* Li<sub>2</sub>HfIn<sub>3</sub> in P4/mmm, tetragonal: PET-OMAD-S (machine-learned potential) volume per atom 19 Å^3/atom
* Sr<sub>2</sub>Ir<sub>2</sub>GaSn in P4mm, tetragonal: DFT-r2SCAN theoretical density 8.364 g/cm^3, average nearest-neighbor distance 2.789 Å, unit-cell edge length a 4.444 Å, c lattice constant 7.521 Å, mean distance between the tin site and the 4 closest atoms 2.667 Å
* chalcopyrite CuBSe<sub>2</sub>, -1.5% uniaxial strain along [110]: MS-PBEl volume per atom 17 Å^3/atom
* Sr<sub>2</sub>Ir<sub>2</sub>GaSi in P4mm, tetragonal: DFT-r2SCAN average DOS within approximately ±0.4 eV of the Fermi level 0.454 states/eV per atom
* SrCaPt<sub>2</sub>Ga in Imm2, orthorhombic, -1% biaxial strain in the (010) plane: DFT-r2SCAN (remark: without LO-TO splitting) maximum zone-center phonon frequency (no LO-TO splitting) 219 cm-1
* KBaBO<sub>3</sub> in C2/m, monoclinic: DFT (LDA) calculated band gap 3.4 eV
* ordered Ba<sub>0.875</sub>Ca<sub>0.125</sub>O in P-6m2, hexagonal: rigid-ion Morse (force field) volume per atom 20 Å^3/atom
* Ti<sub>2</sub>FeIr<sub>2</sub>PdAl<sub>2</sub> in P-4m2, tetragonal: DFT (LDA) (remark: doubtful: it includes the strain energy of another functional's geometry) formation energy -0.8 eV atom⁻¹
* Fe<sub>2</sub>InGe in Fm-3m, cubic: DFT-r2SCAN (remark: not the ground state) average DOS within approximately ±0.2 eV of the Fermi level 0.937 states/eV per atom, average v<sub>F</sub> 2.970 10⁵ m/s, spin polarization near E<sub>F</sub> -72.86 %, largest local spin magnetic moment μ<sub>spin</sub> 2.411 μB
* Pb<sub>2</sub>SnBr<sub>6</sub> in R-3m, rhombohedral, at 4 GPa: rVV10 volume per atom 31 Å^3/atom
* double antiperovskite Na<sub>6</sub>OSI<sub>2</sub>: HSE06+BSE refractive index at 589 nm including excitonic effects 2.194
* Mg3Pb3Se5Te in P3m1, on the lattice of Mg3Cd3Se5Te: DFT-r2SCAN lowest optical-branch frequency at the BZ center (negative for an imaginary mode) -36.10 cm-1
* Sr<sub>3</sub>PbO<sub>4</sub> in Pm-3m, cubic: DFT-HSE06 electron effective mass m* 0.33 m_0
* In2Ga2TeSeS2 in Cm: SCAN (remark: doubtful: it includes the strain energy of another functional's geometry) formation energy -0.6 eV atom⁻¹
* NaHgSbSe4 in I-4: HSE12s calculated band gap 2.2 eV
* ScV<sub>3</sub>B<sub>8</sub> in P6/mmm, hexagonal: TM volume per atom 8 Å^3/atom
* Al3PAs2 in I4/mmm: DFT-HSE06 calculated band gap 0.0 eV
* scheelite-type LuVO<sub>4</sub>: PET-OMAD-S (machine-learned potential) volume per atom 11 Å^3/atom [experimental value: LuVO4 (I41/amd): volume 12.80 Å³/atom (298 K, diffraction)]
* TaMoB<sub>2</sub> in Amm2, orthorhombic: DFT-PBEsol volume per atom 11 Å^3/atom
* Sr<sub>2</sub>CaO<sub>3</sub> in P-3m1, trigonal, -0.5% biaxial strain in the (0001) plane: rigid-ion Morse (force field) volume per atom 16 Å^3/atom
* Sr<sub>2</sub>PbO<sub>4</sub> in P2<sub>1</sub>/m, monoclinic: AM05 electron effective mass m* 0.51 m_0
* HgSnSe in P3m1, trigonal: MS-PBEl (remark: doubtful: the gap is so narrow that the bands may be inverted) direction-averaged hole mass m<sub>h</sub> (harmonic mean) 0.401 m_0
* TeSe<sub>2</sub> in R-3m, rhombohedral: HSE06+D3 calculated band gap 0.5 eV
* WNi<sub>3</sub> in Pm-3n, cubic: DFT (LDA) average DOS within approximately ±0.2 eV of the Fermi level 0.238 states/eV per atom
* MgZrAuAg in F-43m, cubic: DFT-r2SCAN (remark: without LO-TO splitting) maximum zone-center phonon frequency (no LO-TO splitting) 237 cm-1
* Al<sub>2</sub>NP in R3m, rhombohedral, on the lattice of Ga2NP: DFT-r2SCAN (remark: doubtful: the gap is so narrow that the bands may be crossed or inverted) calculated minimum direct band gap 0.116 eV
* zinc-blende CdS in F-43m, +0.5% biaxial strain in the (110) plane: DFT-HSE06 calculated minimum direct band gap 1.861 eV [experimental value: unstrained CdS (sphalerite, F-43m): band gap 2.42 eV (298 K)]
* CsK<sub>2</sub>Br<sub>3</sub> in Immm, orthorhombic, at 4 GPa: LAK calculated band gap 5.3 eV
* Mg<sub>2</sub>Hg<sub>2</sub>S<sub>3</sub>Se in R3m, rhombohedral, -1% biaxial strain in the (11-20) plane: HISS volume per atom 25 Å^3/atom
* Pb<sub>2</sub>SnSSe<sub>2</sub> in I4mm, tetragonal: DFT-HSE06 unit-cell edge length a 4.284 Å, c lattice constant 18.39 Å, theoretical density 7.112 g/cm^3, average nearest-neighbor distance 2.857 Å
* wurtzite MgSe, -4.5% biaxial strain in the (10-10) plane, other dimensions held: DFT-PBEsol (remark: without LO-TO splitting) maximum zone-center phonon frequency (no LO-TO splitting) 323 cm-1
* L10 AuCu in P4/mmm, tetragonal, +2% uniaxial strain along [100]: DFT-r2SCAN volume per atom 15 Å^3/atom [experimental value: unstrained AuCu (P4/mmm): volume 14.39 Å³/atom (diffraction)]